Calculated properties

With B3PW91, we obtain for tetragonal In2Te3 (indium sesquitelluride) (space group I4_1md) a V/N of 43.3 A^3/atom. In experiments on In2Te3 (F-43m), the volume is 35.18 Å³/atom (diffraction). Calculations on monoclinic Zn3Ga3Sb2AsS3 (space group Cm) with r²SCAN+D3(BJ)-ATM yield a V/N of 23.0 A^3/atom. Calculations on monoclinic CsRbThPbS4 (space group P2/m) with MACE-MPA-0 (machine-learned potential) yield a V/N of 31.9 A^3/atom. With PET-OMAD-S (machine-learned potential), we obtain for zinc blende cobalt mononitride (-1.5% [110] uniaxial strain) a V/N of 9.2 A^3/atom. Calculations on triclinic ZnAl2SeTe3 (space group P1) with DFT-LDA yield a V/N of 27.7 A^3/atom. With DFT-LDA, we obtain for cubic barium silicide (biaxial ε∥ = -2%, (111) plane) a V/N of 23.3 A^3/atom. When unstrained BaSi2 (P-3m1) is measured, the volume is 25.20 Å³/atom (diffraction). Calculations on rhombohedral PbZn4S2Se3 (space group R3m) with r²SCAN+rVV10 yield a V/N of 23.7 A^3/atom. With GGA-PBEsol, we obtain for CaAl2B2O7 (space group R32) a V/N of 13.1 A^3/atom. With r²SCAN+rVV10, we obtain for SnBi2S2Te2 (space group R3m) a V/N of 29.7 A^3/atom. With PET-OMat-S (machine-learned potential), we obtain for hexagonal LaCu2Ga3 (space group P6/mmm) (biaxial ε∥ = +0.8%, (10-10) plane) a V/N of 17.9 A^3/atom. With DFT-LDA, we obtain for rhombohedral Ag2TeBr6 (space group R-3) a V/N of 25.7 A^3/atom. Calculations on Heusler CrFe2Ga with r²SCAN-L yield a V/N of 11.3 A^3/atom. As measured, CrFe2Ga (Fm-3m) has a volume of 12.35 Å³/atom (diffraction). Calculations on NiO2F2 (space group P-1) (+2.4% uniaxial strain along [010]) with rVV10 yield a V/N of 11.5 A^3/atom. With r²SCAN+D3(BJ), we obtain for monoclinic InGa5Se5S (space group Cm) (4 GPa) a V/N of 22.5 A^3/atom. Calculations on monoclinic Nb3TeSe8 (space group C2/m) with HSE06+D3(BJ) yield a V/N of 21.5 A^3/atom. Calculations on tetragonal CeSnO4 (space group P4/mmm) with rev-vdW-DF2 yield a V/N of 12.8 A^3/atom.